Calculated properties

When monoclinic Cu$_{2}$SiS$_{3}$ (under uniaxial strain of +3.6% in the [001] direction) is calculated with DFT-HSE06, the volume is 18 Å³/atom. We ran optB88-vdW on chalcopyrite ZnSiAs2 (I-42d) (at 2 GPa) and found that its volume is 22 Å³/atom. We ran Stillinger-Weber (force field) on Hg$_{4}$CdS$_{4}$Se (R3m, No. 160) and found that its volume is 26 Å³/atom. When SnSTe (C2/m, No. 12) (biaxial ε$_{∥}$ = -0.8%, (100) plane) is calculated with DFT (LDA), the volume is 27 Å³/atom. We ran DFT (LDA) on MoPtSe4 (P-6m2) and found that its volume is 20 Å³/atom. As measured, unstrained Y2C (R-3m) has a volume of 22.71 Å³/atom (diffraction). When Y$_{2}$C electride (biaxial ε$_{∥}$ = +0.8%, (0001) plane) is calculated with r²SCAN+D3(BJ)-ATM, the volume is 23 Å³/atom. As measured, Ni2Zr (Fd-3m) has a volume of 13.78 Å³/atom (diffraction). When cubic Laves phase Ni$_{2}$Zr is calculated with DFT-PBEsol, the volume is 14 Å³/atom. When H (Pa$\bar{3}$, No. 205) (at a pressure of 4 GPa) is calculated with vdW-DF, the volume is 7 Å³/atom. Measurements on Bi2Te3 (R-3m) find a volume of 33.95 Å³/atom (diffraction). We ran DFT (LDA) on rhombohedral Bi$_{2}$Te$_{3}$ (R$\bar{3}$m, No. 166) and found that its volume is 33 Å³/atom. When AsSeF (P2$_{1}$/m, No. 11) is calculated with rev-vdW-DF2, the volume is 21 Å³/atom. When Rh$_{2}$TaB$_{4}$ (Immm, No. 71) is calculated with DFT-r2SCAN, the volume is 9 Å³/atom. When Nb2GaC MAX phase (P63/mmc) (+0.75% biaxial strain in the (0001) plane) is calculated with MACE-MPA-0 (machine-learned potential), the volume is 15 Å³/atom. When AgRh$_{3}$ (Cmmm, No. 65) is calculated with PET-OMAD-S (machine-learned potential), the volume is 14 Å³/atom. When CdBa$_{2}$Sb$_{2}$ (Cmc2$_{1}$, No. 36) is calculated with DFT-HSE06, the volume is 38 Å³/atom. In experiments on unstrained SiC (27-layer polytype, R3m), the volume is 10.34 Å³/atom (diffraction). We ran DFT-HSE06 on 27R-SiC (R3m) (-1.5% uniaxial strain along [1-100]) and found that its volume is 10 Å³/atom. When Ca$_{2}$STe (P4/mmm, No. 123) is calculated with DFT-HSE06, the volume is 28 Å³/atom. Experiment gives InP (F-43m) a volume of 25.27 Å³/atom (diffraction). When zinc-blende InP (F-43m) is calculated with Vashishta (force field), the volume is 25 Å³/atom. When unstrained CsPbCO3F (P-6m2) is measured, the volume is 18.35 Å³/atom (293 K, diffraction). We ran PBEsol+SOC on CsPbCO3F (P-6m2) (+1% biaxial strain in the (0001) plane) and found that its volume is 18 Å³/atom. We ran DFT-r2SCAN on Hg$_{3}$MgTe$_{4}$ (Amm2, No. 38) and found that its volume is 35 Å³/atom. We ran DFT-r2SCAN on AlSc$_{2}$YN$_{4}$ (Cmmm, No. 65) and found that its volume is 11 Å³/atom. We ran vdW-DF2 on MoZr$_{2}$Si$_{6}$ (C222, No. 21) and found that its volume is 17 Å³/atom. When Tl$_{2}$NaKO$_{2}$ (Cm, No. 8) is calculated with DFT-PBEsol, the volume is 22 Å³/atom. We ran DFT-r2SCAN on AuPt$_{5}$ (Cmmm, No. 65) and found that its volume is 16 Å³/atom. We ran DFT-r2SCAN on Au$_{8}$CrZr (P4/m, No. 83) and found that its volume is 18 Å³/atom. We ran DFT-PBEsol on BiRuNb (F$\bar{4}$3m, No. 216) and found that its volume is 20 Å³/atom. When WNiB (Cmcm) is calculated with PET-OMat-S (machine-learned potential), the volume is 11 Å³/atom. As measured, Al2O3 (C2/m) at ambient pressure has a volume of 9.37 Å³/atom (diffraction). When θ-Al$_{2}$O$_{3}$ (C2/m, No. 12) (at a pressure of 4.5 GPa) is calculated with PET-OMAD-S (machine-learned potential), the volume is 9 Å³/atom. We ran PET-OMat-S (machine-learned potential) on GaIn$_{3}$N$_{4}$ (I$\bar{4}$2m, No. 121) and found that its volume is 15 Å³/atom. We ran DFT-r2SCAN on B$_{2}$PAs (P$\bar{4}$m2, No. 115) and found that its volume is 13 Å³/atom. We ran r²SCAN+D3(BJ) on MoTa$_{2}$CN$_{2}$ (Pm, No. 6) and found that its volume is 11 Å³/atom. When Hg$_{2}$Cd$_{2}$SSe$_{3}$ (P3m1, No. 156) is calculated with r²SCAN+D3(BJ), the volume is 28 Å³/atom. When InRuZr$_{2}$ (P4/mmm, No. 123) is calculated with PET-OMat-S (machine-learned potential), the volume is 20 Å³/atom.